First-principles data

Formula  Space group  measured  Functional  Remark  Volume per atom [Å3/atom]
MgCdZn2Te4  Cm  -  DFT (PBEsol)  -  30.7
body-centered cubic Au  -  Au (Fm-3m): volume 16.88 Å³/atom (293 K, diffraction)  AM05  -  17.0
CrAl3  I4/mmm  -  DFT (r2SCAN)  not the ground state  14.5
Pb2H2O2ClBr  P3m1  -  DFT (PBEsol)  -  19.0